Crystal	Symmetry	Case	Method	Remark	Magnetization M [μB/atom]	experiment
MoOS	F-43m	+3.6% [001]/[110] shear strain	PBE	-	0.67	-
H12CrP4Cl2I	C2/m	-	LDA	-	0.15	-
CuCrSbO4	Imma	-	PBE+U	-	0.36	-
Rb3CrBr6	I4/mmm	at 8 GPa	AM05	-	0.30	-
Sr3AuVO6	R-3c	-	r2SCAN	-	0.00	-
TaTiO4	Cmmm	-0.75% isotropic strain within the (100) plane	PBE	-	0.12	-
SrRuO3	Imma	at 5 GPa	PBE	doubtful: the run may have ended in a false, metastable or unconverged electronic or spin state	0.00	SrRuO3 (orthorhombic distorted perovskite (GdFeO3 type), Pnma) at ambient pressure: saturation moment per atom 0.28 μB (high-field magnetization)
CsCl-type CoFe	-	-	PBE	-	2.22	saturation moment per atom 2.4 μB (nearly complete atomic order)
D03 Fe3Ga	-	-	r2SCAN	-	1.81	-
VOF	R-3m	-	PBEsol	-	0.67	-
Co2PdNi4	R-3m	-1.2% biaxial strain in the (0001) plane	PBE	-	0.89	-
MnCoNiGe	F-43m	-	r2SCAN	-	1.49	MnCoNiGe (alloy, Fm-3m): saturation moment per atom 1.025 μB (5 K, magnetisation isotherm to 50 kOe)
WCrO4	Immm	+4.5% [001]/[010] shear strain	PBE	-	0.00	-
SrYCoO4	Cmmm	Amm2 site ordering, fraction of unlike pairs = 67%	PW91	-	0.04	-
LiMnPO4	R-3	-	PBE	not the ground state	0.71	-
FeSb3 skutterudite	-	+1.5% [110]/[001] shear strain	PBEsol	-	0.24	-
Mn3FeSi4	R3	+2% axial strain along [0001] at fixed cross-section	PBE	-	0.37	-
VSn2S3Se3	P3m1	-1% biaxial strain in the (0001) plane	PBE+D3(BJ)	-	0.12	-
TaMoCo6	P4/mmm	+4.5% biaxial strain in the (001) plane, other dimensions held	PBE	doubtful	0.33	-
EuAu4Si2	P42/mmc	-	PBE+U	-	1.01	-
CdFeTe3O8	C2	-	r2SCAN	-	0.00	-
MnRhCd2	Fm-3m	at 1.5 GPa	PBE	-	0.91	-
Ag2FeSnS4	I-42m	-	PBEsol	-	0.50	-
HfTiCr2N4	P2/m	-	SCAN	doubtful	0.50	-